Calculations on Na2S3 in Cmc2_1 with PBEsol yield a formation energy from the elements of -0.70 eV atom⁻¹. Measurements on Na2S3 (phase not stated) find a formation enthalpy of -103.4 kcal/mol (298 K).

With PET-OMAD-S (machine-learned potential), we obtain for Pt7Cu in Fm-3m a volume of 14.6 Å³ per atom. Experimentally, it has a volume of 14.77 Å³/atom (diffraction).